vdW-DF-C09 predicts that Sb4Te3 (#166) has a calculated band gap of 0.00 eV. MACE-MPA-0 (machine-learned potential) predicts that PdSiTi (#62) has a formation energy of -0.85 eV/atom. PET-OMat-S (machine-learned potential) gives Hf2CN (I41/amd) an energy relative to the Pmm2 order of -7.033 meV/atom. DFT-r2SCAN gives MgCdSe2 (C2/m) a density of 5.609 g/cm³, a mean distance to the nearest neighbour of 2.775 Å, a lattice constant a of 13.10 Å, a lattice constant b of 3.948 Å, a lattice constant c of 6.849 Å and a β of the conventional cell of 100.0 °. PBEsol+D3(BJ) gives C5H10CdN4O4S2 (P212121) (at 2 GPa) an electron effective mass of 2.95 m_e. r2SCAN+rVV10 predicts that AsB4Ga2N5 (#156) has a density of 4.307 g/cm³, a mean distance to the nearest neighbour of 1.799 Å, a lattice constant a of 2.653 Å, a lattice constant c of 20.72 Å and a mean distance from the As site to its 3 nearest neighbours of 2.024 Å. PBEsol+DMFT gives Ni3S4 (#166) a largest lasting moment of a d shell in the paramagnet of 0.062 μB, a largest instantaneous moment of a d shell of 1.103 μB and a mass enhancement of the quasiparticles of 1.198. DFT-PBEsol predicts that GeO8SiZr2 (#82) has an electron effective mass of 1.60 m_e. Experiment gives unstrained O3W (P21/c) a volume of 13.24 Å³/atom (diffraction). DFT-r2SCAN predicts that O3W (#113) (-1.6% uniaxial strain along [001]) has a volume of 14.0 Å³/atom. DFT-r2SCAN predicts that BrI2PbTl (#47) (at 0.5 GPa) has a lattice constant a of 4.345 Å, a lattice constant b of 5.710 Å, a lattice constant c of 8.444 Å, a density of 5.907 g/cm³, a mean distance to the nearest neighbour of 3.239 Å and a shortest distance from Br to its first shell of neighbours of 2.855 Å. HSEsol predicts that Rh5GaP (P4/mmm) has a density of states within about 0.2 eV of the Fermi level of 0.395 states/eV per atom. OFR2 gives AuTi3 (#123) a formation energy of -0.25 eV/atom. r2SCAN+D3(BJ) gives C2As2F12N2Te4 (P21/c) (at 3 GPa) a longest distance from C to its first shell of neighbours of 1.155 Å and a change in volume of -12.05 %. HISS predicts that C34H44 (#2) (remark: doubtful) has an electron effective mass of 4.24 m_e. DFT (LDA) predicts that C5HfNbTa2Zr (#44) has a density of states within about 0.2 eV of the Fermi level of 0.322 states/eV per atom. In experiments on Fe3Pt (Pm-3m), the volume is 12.97 Å³/atom (diffraction). DFT-PBEsol predicts that Fe3Pt (#223) (spins parallel) has a volume of 12.6 Å³/atom.